DFT results

Q: What does DD-r²SCANH with spin-orbit coupling give for defect chalcopyrite zinc aluminum telluride?
A: The DD-r2SCANH minimum direct gap minus fundamental gap is 0.15 eV.

Task: estimate the GGA-PBEsol result for YSc3O6 (#206).
Answer: shear modulus μ 77 GPa and E-modulus 200 GPa

Q: What does r²SCAN give for CaPd4Au3 (#51) (remark: +2.83 eV and +2.34 eV on other faces)?
A: The adsorption energy of OOH calculated with the r²SCAN functional is 2.68 eV.

Q: What does r²SCAN give for InGa2AlO6 (#15)?
A: The ion-clamped dielectric constant is 3.65, the lowest zone-centre optical mode frequency is 81 1/cm and the highest optical phonon frequency for q → 0 including the nonanalytic term is 817 1/cm.

Task: estimate the r²SCAN result for NaCl-type lutetium bismuthide.
Answer: magnetic moment per atom 0.0 μ_B/atom

Q: What does r²SCAN+rVV10 give for Lu2FeC4 (Ibam)?
A: The site magnetic moment (max.) is 0.46 μB, the μ_0M_s is 0.00 T, the absolute spin polarisation at the Fermi level is 0.00 % and the E(lowest non-FM order) − E(FM) is -6 meV per magnetic atom.

Task: estimate the r²SCAN result for La5ScIn6 (#71).
Answer: theoretical VBM–CBM gap 0.0 eV

Q: What does r²SCAN give for the dilute limit of H doping in vanadium aluminum carbide MAX phase (#194)?
A: The ΔH_sol(H on C site) is 0.14 eV, the enthalpy of solution of H substituting for C at the solubility limit is 0.47 eV and the relaxation volume of H on the C site is -3.2 Å^3.

Q: What does r²SCAN give for the Ba8CdZn15O24 (111) surface (#42)?
A: The surface energy per unit area is 0.9 J/m2.

Q: What does r²SCAN give for D022 tantalum trialuminide?
A: The average volume per atom is 16 A^3/atom.
As measured, it has a volume of 15.75 Å³/atom (293 K, diffraction).

Q: What does r²SCAN give for ZrTa3Si4 (Pm-3m) (no spin)?
A: The average volume per atom is 17 A^3/atom.

Q: What does r²SCAN give for Ba3Pd2Zn3 (Cmcm)?
A: The D_calc is 6.17 g/cm³, the formation energy ΔEcp relative to the most competing phases is 22 meV atom⁻¹, the E_coh is 2.79 eV atom⁻¹ and the D(EF) is 0.56 per eV per atom.